Computed values

crystal; space group; case; measured; method; remark; result
hexagonal close-packed Ir; -; -; "Ir (Fm-3m): shear modulus = 220.6 GPa, Poisson's ratio = 0.26; Ir (fcc, Fm-3m): Young's modulus = 524 GPa"; PBEsol; -; "density of states within about 0.2 eV of the Fermi level 1.165 states/eV per atom; mean Fermi velocity 5.456 10⁵ m/s; shear modulus (Hill average) 161.2 GPa; Young's modulus (Hill average) 424.7 GPa; energy relative to the fcc structure 77.30 meV/atom; Poisson's ratio (Hill average) 0.318"
trigonal Ag2BaO2; P-3m1; -; -; r2SCAN; -; volume 18 Å³/atom
MoSTe; -; 2D form; -; HSE06; doubtful; electron affinity 5.2 eV
monoclinic GeN8Si4Sn; Pm; biaxially strained by +1.5% in the (001) plane; -; PBE; -; calculated band gap 2.5 eV
ScAl3N4; Pm-3m; -; -; PBE; -; hole mass (harmonic mean over directions) 0.424 m_e
orthorhombic F4PbSn; C2221; biaxially strained by -2% in the (010) plane; -; PBEsol; -; volume 17 Å³/atom
orthorhombic ordered Ta0.5Nb0.5N; Pmma; uniaxially strained by +0.5% along [010]; -; r2SCAN; -; volume 11 Å³/atom
monoclinic Ge4Ni3Pt; Pm; biaxially strained by +1.5% in the (100) plane; -; PBE; -; density of states within about 0.2 eV of the Fermi level 0.352 states/eV per atom